DFT results

Q: What does vdW-DF3-opt1 give for K3Nb2BiO9 [P-3m1, No. 164]?
A: The volume is 13 A^3/atom.

Task: estimate the PBEsol result for KTlZn2F6 [Fm-3m, No. 225].
Answer: volume 14 A^3/atom

Task: estimate the PBEsol result for half-Heusler TiPdGe.
Answer: volume 17 A^3/atom
As measured, TiPdGe (P-62m) has a volume of 15.52 Å³/atom (293 K, diffraction).

Task: estimate the LDA result for RbKAlF5 [Pmmm, No. 47].
Answer: volume 16 A^3/atom

Task: estimate the PET-OMat-S+D3(BJ) (machine-learned potential) result for YScIn2N4 [I4/mmm, No. 139] (external pressure of 16 GPa).
Answer: volume 12 A^3/atom

Q: What does r²SCAN give for SrAuZnGa2 [I-4m2, No. 119]?
A: The volume is 21 A^3/atom.

Task: estimate the LDA result for MgZrIrIn [F-43m, No. 216] (-3% [110] uniaxial strain).
Answer: volume 17 A^3/atom

Task: estimate the HISS result for Sc6Co2Ni3Pt [I4mm, No. 107] (remark: doubtful).
Answer: volume 17 A^3/atom